Simulation summary

1. Mg2Cr5C3 (R-3m): r²SCAN (remark: the magnetic order is undecided) site magnetic moment (max.) 2.02 Bohr magnetons, saturation magnetisation μ_0M_s 0.18 T, unsigned degree of spin polarisation at E_F 4 %, energy gain of the FM state over the most stable alternative spin configuration -61 meV per magnetic atom
2. ScCr6IrTe12 (P-31m), (2-1-12) surface: r²SCAN surface energy σ 0.45 J m⁻²
3. Sb4As2Te3 (P-3m1), start: HSE06: G0W0@HSE06 with spin-orbit coupling signed inversion gap at the G0W0 level (negative when bands are inverted) -0.88 eV
4. CuMg4V2O10 (P1): HSE06 computed minimum direct energy gap 3.01 eV, density 3.75 g/cm^3
5. SmBe2ScS5 (Amm2): r2SCAN+rVV10 density 3.76 g/cm^3, energy above the lowest-energy combination of other phases 82 meV atom⁻¹, N(E_F) 0.04 per eV per atom
6. MgScSbO5 (Cmc21): r2SCAN+rVV10 computed minimum direct energy gap 3.87 eV
7. LiBH4 (P42/n): r²SCAN enthalpy of formation -0.36 eV per atom; vs experimental value: LiBH4 (Pnma): formation enthalpy = -190.5 kJ/mol
8. anti-Ruddlesden–Popper Ca4As2O (I4/mmm): the RPA on formation and cohesion (on r2SCAN's orbitals) formation energy in the random phase approximation -1.88 eV per atom, cohesive energy E_coh from ACFDT-RPA 3.93 eV per atom
9. I2O5 (iodine(V) oxide) (P21/c), (001) surface plane: r²SCAN ionization potential (IP) 7.59 eV
10. BiSnF5 (Pmn21): r2SCAN+rVV10 magnetic moment 0.00 Bohr magnetons per atom
11. WO2 (tungsten(IV) oxide) (Pnma): r²SCAN V/N 10.9 Å³ per atom; vs experimental value: WO2 (P21/c): volume = 11.09 Å³/atom (diffraction)
12. Y3Si (Cmcm): r²SCAN density 4.33 g/cm^3, cohesive energy (E_coh) 4.75 eV per atom, N(E_F) 0.57 per eV per atom
13. Nb3Cr (Pm-3n): r²SCAN computed E_g 0.00 eV
14. Sr2Ag2BiAs (Pmmn), (111) surface: r2SCAN+rVV10 surface energy σ 0.77 J m⁻²
15. Ba3YInSb4 (P212121): r²SCAN magnetic moment 0.00 Bohr magnetons per atom
16. Fe4Co3Ni (P4/mmm), (201) surface: r²SCAN surface energy σ 2.38 J m⁻²
17. Rh5BeAl4 (P4/mmm): r²SCAN magnetic moment 0.00 Bohr magnetons per atom
18. HfMoCo5ZnGa2 (C2/m), double counting: fixed, bands: pbesol, kelvin: 600: PBEsol+DMFT at 600 K with a fixed double counting percentage of magnetic-ion-derived states at the poorer edge of the DMFT gap E_g, reported as 0 if E_g is zero or set by a wide band 0.00 %
19. ZrNH (F-43m): r²SCAN shear modulus 109 GPa, Young's modulus (Y) 278 GPa
20. BiMnF6 (P-1): r2SCAN+U+rVV10 V/N 13.5 Å³ per atom
21. Mn3Ti8N12 (C2/m): PBEsol bulk modulus B_0 257 GPa
22. Be13C5N2 (P-3m1): HSE06 computed minimum direct energy gap 2.72 eV
23. LuVO3 perovskite: r²SCAN bulk modulus B_0 205 GPa
24. Ba3Mg2O5 (Cmc21), ISPIN = 1: r2SCAN+U V/N 17.9 Å³ per atom
25. Ti4O3N2 (Immm): r²SCAN enthalpy of formation -2.62 eV per atom
26. Cu3ScO3 (P2): r²SCAN computed E_g 0.00 eV
27. Ti2Ga2N (C2/m): r²SCAN enthalpy of formation -1.03 eV per atom
28. Mo2Te3 (R-3): r2SCAN+rVV10 magnetic moment 0.00 Bohr magnetons per atom
29. FeCoP (Pnma): r²SCAN density 7.50 g/cm^3, energy above the lowest-energy combination of other phases -30 meV atom⁻¹, cohesive energy (E_coh) 4.69 eV per atom, N(E_F) 0.25 per eV per atom
30. TiNbFe2 (Fm-3m): PBEsol computed E_g 0.00 eV
31. Cu2Mg2O3 (Cmm2): r²SCAN density 5.30 g/cm^3, energy above the lowest-energy combination of other phases 37 meV atom⁻¹, cohesive energy (E_coh) 4.70 eV per atom, N(E_F) 0.09 per eV per atom
32. KBa2SrCrTiRu2O12 (P21/m): r²SCAN enthalpy of formation -2.42 eV per atom